Simulation summary

VCo3Ni3 in P63/m by DFT-PBEsol → calculated energy gap 0.00 eV
Zr8Bi in I4/mmm by DFT-HSE06 → calculated energy gap 0.00 eV
NbAsSe₅ in P2₁/m, 2D slab, 2 monolayers by r2SCAN+D3(BJ) → calculated energy gap 0.00 eV
Ag4Al3 in Immm, (100) surface, 4.6 Å film by HSE03 → calculated energy gap 0.00 eV
PbVO₃Cl in Pnma, (001) slab, thickness t = 7.1 Å by DFT-HSE06 → calculated energy gap 3.75 eV [experiment: bulk PbVO3Cl (Pnma): band gap 2.25 eV (powder, diffuse reflectance)]
Sn₄SbAs₂ in I4̄2m, (101) slab, thickness t = 5.2 Å by DFT-r2SCAN → calculated energy gap 0.00 eV
Hf2RuAl3 in P63/mmc by BEEF-vdW → calculated energy gap 0.00 eV
Pd5SnSe2 in I4/mmm by HSE06+D3(BJ) → calculated energy gap 0.00 eV
Yb₂Ni₄AsP₃ in Amm2 by DFT-HSE06 → calculated energy gap 0.00 eV
Y₂Mg₃SiGe in P1̄ by DFT-PBEsol → calculated energy gap 0.00 eV
cubic CsK₂Sb, (110) slab, thickness t = 9.1 Å by HSEsol → calculated energy gap 0.53 eV [experiment: CsK2Sb (cubic, AlCu2Mn type, Fm-3m): band gap 1.0 eV (p-type)]
In₂TeS₄ in I4/m, (100) slab, thickness t = 14.5 Å by DFT-PBEsol → calculated energy gap 1.32 eV